Computed values

Crystal  Space group  System  Method  Result  experiment
orthorhombic RbKV2F10  Pmc2_1, no. 26  -  PBE+U  largest spin moment on one atom 0.990 μB  -
monoclinic InCoF4  P2_1/c, no. 14  -  PBE+U  largest spin moment on one atom 2.780 μB  -
tetragonal K3Mn2Cl7  I4/mmm, no. 139  -  DFT (r2SCAN)  largest spin moment on one atom 4.548 μB  -
YCrIr3B  P6/mmm  -  DFT-PBE  largest spin moment on one atom 2.070 μB  -
tetragonal VNbN2  P4/mmm, no. 123  -  hybrid DFT (HSE06)  largest spin moment on one atom 1.862 μB  -
NiPS3  C2/m  +2.25% shear strain between [100] and [010]  DFT (LDA)  largest spin moment on one atom 0.953 μB  unstrained NiPS3 (monoclinic layered honeycomb, C2/m): ordered moment = 1.05 μB (for Ni, quoted from earlier experiment)
rhombohedral Cr2AlNbSe6  R3, no. 146  (0001) biaxial strain, ε = +0.75%  hybrid DFT (HSE06)  largest spin moment on one atom 3.041 μB  -
rhombohedral NaCrTe2  R-3m, no. 166  -  revPBE  largest spin moment on one atom 2.914 μB  -
Gd3Ru6B2Sn2  P-62m  -  PBE+U  largest spin moment on one atom 6.920 μB  -
tetragonal Fe2IrPd  P4/mmm, no. 123  (001) biaxial strain, ε = -0.8%  DFT (r2SCAN)  largest spin moment on one atom 3.236 μB  -
Mn2CoNi  Pmmm  -  DFT (r2SCAN)  largest spin moment on one atom 3.314 μB  -
orthorhombic CuInF4  Cmmm, no. 65  +3.6% shear deformation between [010] and [100]  DFT-PBE  largest spin moment on one atom 0.147 μB; energy relative to the unstrained cell 0.358 meV/atom; shear stress 0.220 GPa  -